DFT results

With hybrid DFT (HSE06), we obtain for ErCsTe2 [No. 166] (remark: not the ground state) a V/N of 39.2 Å3/atom. In experiments on BaWO4 (I41/a), the bulk modulus is 57 GPa (scheelite, powder x-ray diffraction under pressure). With DFT-PBEsol, we obtain for scheelite-type barium tungsten oxide a bulk elastic modulus of 63 GPa. With PET-MAD-S 1.6+D3(BJ) (machine-learned potential), we obtain for HfRuBr6 [P-31m] a Voigt–Reuss–Hill shear modulus of 10.27 GPa, a modulus of elasticity (Hill average) of 25.12 GPa, an elastic modulus C11 of 23.93 GPa, an elastic modulus C12 of 5.25 GPa, an elastic modulus C13 of 5.74 GPa and an elastic modulus C33 of 68.85 GPa. With DFT-PBEsol, we obtain for BiMgBaF [No. 129] (under biaxial strain of +2% in the (001) plane, other dimensions fixed) an E_strained − E_unstrained of 6.287 meV per atom and an avg. in-plane stress (+ = tension) of 1.841 GPa. Calculations on Mo2WO8 [No. 164] (biaxially strained by -1.5% in the (0001) plane) with vdW-DF-cx yield a V/N of 14.8 Å3/atom. Calculations on RuMn2C6As6 [No. 162] with DFT (r2SCAN) yield a V/N of 22.0 Å3/atom. Calculations on Ru3Co [No. 12] with hybrid DFT (HSE06) yield a calculated electronic band gap of 0.00 eV. With MACE-MPA-0 (machine-learned potential), we obtain for V10TiZr [No. 12] a formation energy per atom of 0.10 eV atom⁻¹. With GW (G0W0@HSE06), we obtain for SnSiO4 [No. 65] a calculated direct gap Eg,dir of 5.120 eV. With DFT-PBEsol, we obtain for Ga2AlAg3O6 [No. 12] a formation energy per atom of -1.41 eV atom⁻¹. With mTASK, we obtain for AlGa2InP2N2 [No. 25] a mean density of states in a window of roughly ±0.4 eV centred on EF of 0.051 states/eV per atom. Calculations on Zn2C [No. 194] with SevenNet-0 (machine-learned potential) yield an elastic modulus C44 of 12.18 GPa, a νH of 0.344, a polycrystalline longitudinal elastic wave velocity vl of 4.317 km/s, a polycrystalline transverse sound velocity of 2.105 km/s and a θD from the mean sound velocity of 294.3 K. With hybrid DFT (HSE06), we obtain for delafossite PdCoO2 [R-3m] (+1.2% biaxial strain in the (0001) plane) a mean density of states in a window of roughly ±0.2 eV centred on EF of 0.078 states/eV per atom, an E_strained − E_unstrained of 3.879 meV per atom and an avg. in-plane stress (+ = tension) of 4.992 GPa. Experiment gives unstrained La2O3 (Ia-3) a volume of 18.62 Å³/atom (diffraction). Calculations on hexagonal La2O3 [P-3m1] (+3% uniaxial strain along [11-20]) with PBEsol+D3(BJ) yield a V/N of 15.6 Å3/atom. With PET-OMat-S (machine-learned potential), we obtain for In2Ga2AlAs5 [I-4m2] (-1.6% biaxial strain in the (001) plane) a V/N of 25.5 Å3/atom. Calculations on RuKCs2H6 [No. 225] with hybrid DFT (HSE06) (remark: doubtful: the run may have ended in a false, metastable or unconverged electronic or spin state) yield a formation energy per atom of -0.14 eV atom⁻¹. With DFT (LDA), we obtain for Ca2AuB [R3m] a calculated electronic band gap of 0.00 eV. Calculations on GeGaSbSe [P3m1] with rev-vdW-DF2 (remark: doubtful: the gap is so narrow that the bands may be crossed or inverted) yield a calculated direct gap Eg,dir of 0.383 eV. With MACE-MPA-0 (machine-learned potential), we obtain for L12 SnPt3 [No. 221] (under biaxial strain of +1% in the (111) plane, other dimensions fixed) an E_strained − E_unstrained of 4.529 meV per atom and an avg. in-plane stress (+ = tension) of 4.240 GPa. Calculations on NbW2TiC2 [No. 6] with DFT-PBEsol yield a formation energy per atom of -0.45 eV atom⁻¹. Calculations on Ca2PF [No. 59] (biaxially strained by +3% in the (001) plane) with MACE-MPA-0 (machine-learned potential) yield a lowest Γ-point phonon frequency excluding acoustic modes (imaginary reported as negative) of 80.42 cm-1. With PET-OMAD-S (machine-learned potential), we obtain for YSc4N5 [No. 87] a formation energy per atom of -2.02 eV atom⁻¹. As measured, In2Au (Fm-3m) has a formation enthalpy of -18 kcal/mol (298.15 K). With DFT-PBEsol, we obtain for In2Au [No. 123] a formation energy per atom of -0.13 eV atom⁻¹. Calculations on GeSi4C [No. 44] (cell parameters taken from SnSi4C) with DFT (r2SCAN) yield a lowest Γ-point phonon frequency excluding acoustic modes (imaginary reported as negative) of 129.8 cm-1. With MACE-MPA-0 (machine-learned potential), we obtain for KHSe [No. 160] (remark: without LO-TO splitting) a maximum zone-center phonon frequency (no LO-TO splitting) of 2328 cm-1. With DFT (LDA), we obtain for Cu3Au-type Pt3Ti (cell parameters taken from HfPt3) a mean density of states in a window of roughly ±0.2 eV centred on EF of 0.453 states/eV per atom and a mean magnitude of the group velocity on the Fermi surface of 2.438 10⁵ m/s. Calculations on Bi2Sr4Rb3KAs2 [No. 44] with DFT-PBEsol yield an electron effective mass of 0.18 m_0. With PBEsol+SOC, we obtain for NiAg2O2 [No. 166] a mean density of states in a window of roughly ±0.2 eV centred on EF of 0.522 states/eV per atom, a maximum local spin moment of 0.406 μ_B and a maximum absolute m_orb over all atomic sites of 0.028 μ_B. With optB86b-vdW, we obtain for ZnNb2Hf2 [No. 139] a mean density of states in a window of roughly ±0.2 eV centred on EF of 1.007 states/eV per atom. Calculations on RbNaZn2Sb2 [P-3m1] with PBEsol+D3 (remark: doubtful: it relaxed to a cell whose proportions differ from the given one's by over 8%) yield a formation energy per atom of -0.29 eV atom⁻¹. Calculations on delafossite CuYO2 [No. 166] ([11-20]–[1-100] shear strain: +3%) with HSEsol yield a calculated direct gap Eg,dir of 3.995 eV. With rMS-RPBEl, we obtain for NbAg3Se4 [No. 215] a formation energy per atom of -0.41 eV atom⁻¹.